DFT results

rock salt CdTe, +0.75% biaxial strain in the (111) plane
functional: PET-MAD-S 1.6 (machine-learned potential)
average volume per atom: 28.5 Å^3/atom
observed: unstrained CdTe (F-43m): volume 34.01 Å³/atom (diffraction)